First-principles data

With SCAN, we obtain for a neutral silicon vacancy (V_Si) in SiGe (No. 44) (Si-rich limit, 32-atom supercell, -1% (001) biaxial strain ({100} of the parent tetragonal lattice)) (remark: doubtful: it includes the strain energy of another functional's geometry) a formation enthalpy of 2.82 eV. With PET-OMAD-S (machine-learned potential), we obtain for Y₂Al₃SnSi (010) (No. 8) (8.2 Å thick film) an E_surf of 1.12 J m⁻². Calculations on In₂WO₆ (001) (No. 136) (14.5 Å thick film) with PBE yield an average nearest-neighbor distance of 1.980 Å, a vertical distance between the film's topmost and bottommost nuclei of 12.53 Å and a minimum interatomic distance of 1.901 Å. Calculations on a thin (101̄0)-oriented layer of titanium monosulfide (approx. thickness 8 Å, Te instead of the outermost S) with revPBE yield a mean density of states in a window of roughly ±0.2 eV centred on EF of 0.997 states/eV per atom, a spin polarisation of the electronic states near the Fermi level of 17.80 % and a max. atomic spin moment ms of 0.474 Bohr magnetons. Calculations on HfTiSi₂ (010) (No. 26) (15.3 Å thick film) with r2SCAN yield a computed energy gap of 0.00 eV. With PET-MAD-S 1.6 (machine-learned potential), we obtain for a 2D sheet of NbSn₃S₈ an average two-dimensional elastic modulus E2D of 60.59 N/m. With PBE+D4, we obtain for a neutral calcium vacancy (V_Ca) (next to 12 Al and 4 Cu) in Ca₂CuAl₇ (No. 99) (40 atoms per supercell) a mean density of states in a window of roughly ±0.4 eV centred on EF of 0.299 states/eV per atom. Calculations on a sulfur atom occupying a nitrogen lattice site (S_N) (site 2 of 2) in delta3-molybdenum mononitride (1-in-16 replacement) with LDA (remark: doubtful: the average over energy may be far from the value at the Fermi level itself, and can even change the other way) yield a mean density of states in a window of roughly ±0.4 eV centred on EF of 0.427 states/eV per atom. Calculations on a sheet of Bi3SbTe6 (Cm) (1 layer) with PBEsol+D3 yield an effective mass of electrons of 0.09 m0. With PBEsol, we obtain for In₃AlGa₂P₃As₃ (No. 8) a computed width of the largest electronic gap close to EF of 0.203 eV and a computed E_gap (HOMO-LUMO) of 0.203 eV. With HSE06, we obtain for NbVO₅ (010) (No. 8) (9.3 Å thick film) an E_vac − E_VBM of 7.86 eV. Calculations on Cs6Cl5Br (Cmmm) with PBEsol+D3(BJ) yield an E_form of -2.36 eV atom⁻¹. Calculations on neutral lead on the tellurium site (Pb_Te) (site 3 of 3) in Pb₂SeTe (No. 6) (24 atoms per supercell) with PBE (remark: doubtful: the moment doesn't fit the electron count, so bands are partly filled on this k-mesh) yield a net spin magnetization integrated over the cell of 1.357 Bohr magnetons and a max. atomic spin moment ms of 0.235 Bohr magnetons. Calculations on nickel hydride (001) (No. 225) (11.2 Å thick film) with PBE yield an E_surf of 1.23 J m⁻². With HSE06, we obtain for hexagonal indium nitride (112̄0) (7.0 Å thick film) a computed lowest direct band-gap energy E_dir of 1.425 eV. When bulk InN (P63mc) is measured, the band gap is 0.7 eV (300 K, direct). Calculations on the (001) surface of Ge (P43212) (10.5 Å film, hydrogen-capped) with HSE06@PBE yield an E_vac − E_VBM of 5.31 eV. Calculations on MgCuZn (No. 74) with AM05 yield a mean density of states in a window of roughly ±0.4 eV centred on EF of 0.243 states/eV per atom. With PBEsol, we obtain for Mg₃Zn₂CdTe₆ (No. 8) a polycrystalline longitudinal sound velocity of 3.588 km/s, a shear sound speed (polycrystalline) of 1.769 km/s and a Debye temperature (elastic) of 187.1 K. Calculations on Si₈Ge₇C (No. 216) with LDA (remark: doubtful: it includes the strain energy of another functional's geometry) yield an energy of mixing ΔE_mix (reference states: SiC and SiGe, both in space group F4̄3m) of 162.3 meV atom⁻¹. With HSE06@PBE, we obtain for monoclinic calcium carbide-II (010) (4.1 Å thick film) a computed lowest direct band-gap energy E_dir of 4.992 eV. Calculations on Ta₂Nb₃N₅ (No. 5) with HSE06 (remark: doubtful: the step to a band edge, which was taken from another method's bands, may not hold here) yield a computed E_gap (HOMO-LUMO) of 0.000 eV. With PBE, we obtain for Ti₃MoN₂ (010) (No. 44) (8.4 Å thick film) a mean density of states in a window of roughly ±0.2 eV centred on EF of 0.901 states/eV per atom. With PBE, we obtain for a neutral cobalt vacancy (V_Co) (next to 1 P, 3 Sb and 4 Zr) in Zr₂Co₂PSb (No. 160) (24-atom cell, μi = μi(pure element)) a formation enthalpy of 1.50 eV. With PBEsol, we obtain for Co₅Ni (001) (No. 10) (12.0 Å thick film) a mean density of states in a window of roughly ±0.2 eV centred on EF of 1.130 states/eV per atom, a spin polarisation of the electronic states near the Fermi level of -73.55 % and a max. atomic spin moment ms of 1.722 Bohr magnetons. Calculations on Ti8Mn4BeOs3 (Pm-3m) with PBEsol yield a net spin moment of 0.07 Bohr magnetons per atom. Calculations on a (100) film of HfTiGeSi3 (about 9 Å thick (on the ordered crystal's own axes), with Pt for the outermost Ge) with PBEsol yield an electron work function of 4.15 eV. With PBE, we obtain for Hf3TiO8 (I-42m) (remark: doubtful: the cell and its end members may not have kept one structure) an energy of mixing ΔE_mix (reference states: HfO₂ and TiO₂, both in space group P42/nmc) of -29.76 meV atom⁻¹. Calculations on corundum-type lutetium sulfide (0001) (12.0 Å thick film) with r2SCAN+D4 (remark: doubtful: it includes the strain energy of another functional's geometry) yield an E_surf of 0.45 J m⁻². Calculations on LaAgSb₂ (No. 129) with PBEsol yield a cell parameter a of 4.374 Å and a lattice parameter c of 10.68 Å. Measurements on it find a = 4.39, c = 10.84 Å (tetragonal high-temperature phase). Calculations on Rb₂PdC₂ (No. 164) with PET-MAD-S 1.6+D3(BJ) (machine-learned potential) yield a mean atomic volume of 25.6 Å³/atom. Measurements on it find a volume of 26.30 Å³/atom (diffraction). With HSE06@PBE, we obtain for the (010) surface of InGa2N3 (Imm2) (10.0 Å film) a computed lowest direct band-gap energy E_dir of 1.802 eV. Calculations on a sheet of BiSb3Se2Te4 (Cm) (1 layer) with PBE+D3(BJ) yield a computed lowest direct band-gap energy E_dir of 0.992 eV.